Simulation summary

1. Mg2GeTe4 (I-4, No. 82): HSE06 calculated minimum direct band gap 1.72 eV, calculated E_g (with SOC) 1.24 eV
2. Sn2SrS3 (Imm2, No. 44): HSE06 calculated minimum direct band gap 0.73 eV, calculated E_g (with SOC) 0.67 eV
3. SnRa3Si3Se (Pnma, No. 62): HSE06 calculated minimum direct band gap 1.36 eV, calculated E_g (with SOC) 1.34 eV
4. VAl3O6 (P2, No. 3): HSE06 calculated minimum direct band gap 2.83 eV
5. VCrAlO7 (P-1, No. 2): HSE06 calculated minimum direct band gap 3.66 eV
6. Mn5O8 (C2/m, No. 12): r2SCAN calculated minimum direct band gap 0.95 eV
7. rhombohedral aluminum carbide: HSE06 calculated minimum direct band gap 2.89 eV
8. Al2CaTe4 (I422, No. 97): HSE06 calculated minimum direct band gap 2.18 eV
9. spinel MgSc2Se4 (Fd-3m): HSE06 calculated minimum direct band gap 2.02 eV, calculated E_g (with SOC) 1.86 eV; vs observed: optical gap 2.3 eV (a weak edge, below a stronger one near 2.8 eV, at 295 K, from a Tauc plot of absorption, on a powder), band gap 2.3 eV (powder, optical absorption)
10. Mo6TiS14Br12 (R-3m, No. 166): HSE06 calculated minimum direct band gap 2.47 eV
11. BiAsO4 (I41/amd): HSE06 calculated minimum direct band gap 4.99 eV, calculated E_g (with SOC) 4.07 eV, density ρ 6.77 g/cm^3, energy above the convex hull of competing phases 16 meV/atom; vs observed: BiAsO4 (phase not stated): density 7.14 g/cm³
12. Sr7Ru12O36(O2)2 (P-1): HSE06 calculated minimum direct band gap 1.87 eV